DFT (PBEsol) run on Cu2LuMg (No. 123) finished: near-Fermi-level density of states (DOS, window half-width ≈ 0.2 eV) = 0.486 states/eV per atom, Fermi-surface average of v_F = 6.191 10⁵ m/s, isotropic shear modulus μ (Hill approximation) = 39.12 GPa, E_VRH = 100.2 GPa, energy relative to the Fm-3m phase = 36.53 meV/atom, Poisson's ratio from the Hill-averaged bulk and shear moduli = 0.281
HSE06 hybrid DFT run on Ni8Li (I4/mmm) finished: magnetic moment = 0.7 μB per atom
PET-OMAD-S (machine-learned potential) run on Zr5In3 (Cmmm) (remark: without LO-TO splitting) finished: top zone-centre optical mode = 199 1/cm
LAK run on AlIn2TiO6 (No. 146) finished: near-Fermi-level density of states (DOS, window half-width ≈ 0.2 eV) = 0.446 states/eV per atom, spin polarization near E_F = 95.47 %, largest atomic spin magnetic moment = 0.818 Bohr magnetons
M06-SX run on Cd4Na2KCsP4 (No. 107), lattice parameters set to CsKNa2Mg4P4 values finished: computed energy gap = 0.9 eV
AM05 run on FeScGe (No. 139), AFM, alternating (001) planes finished: near-Fermi-level density of states (DOS, window half-width ≈ 0.4 eV) = 0.689 states/eV per atom, largest atomic spin magnetic moment = 0.184 Bohr magnetons; vs experimental value: FeScGe (P-62m): ordered moment 0.53 μB (for Fe, at 4 K, by neutron diffraction, on a single crystal)
DFT (PBEsol) run on RuTa (No. 123) finished: near-Fermi-level density of states (DOS, window half-width ≈ 0.2 eV) = 0.992 states/eV per atom, Fermi-surface average of v_F = 4.945 10⁵ m/s
DFT-LDA run on CS14 (No. 166), (0001) biaxial strain, ε_∥ = +3%, ε_⊥ = 0 finished: hole eff. mass (directional harmonic avg.) = 3.334 m_e
r2SCAN meta-GGA run on CrB-type WB, -0.8% [010] uniaxial strain finished: computed energy gap = 0.0 eV; vs experimental value: unstrained WB (Cmcm): band gap 0 eV (a metal, no gap)
DFT-LDA run on GaNi2Co (No. 123) finished: volume per atom = 11 Å³ per atom
MACE-MPA-0 (machine-learned potential) run on TiTaSi (No. 129) (remark: doubtful: the cell is unstable against strain in DFT) finished: isotropic shear modulus μ (Hill approximation) = 43.68 GPa, E_VRH = 120.3 GPa, second-order elastic constant C11 = 191.8 GPa, second-order elastic constant C12 = 189.6 GPa, second-order elastic constant C13 = 92.69 GPa, second-order elastic constant C33 = 333.1 GPa
DFT-LDA run on Al2Sr3O6 (No. 139), biaxially strained by +2.4% in the (100) plane finished: computed energy gap = 1.8 eV; vs experimental value: unstrained Al2Sr3O6 (Pa-3): band gap 6.3 eV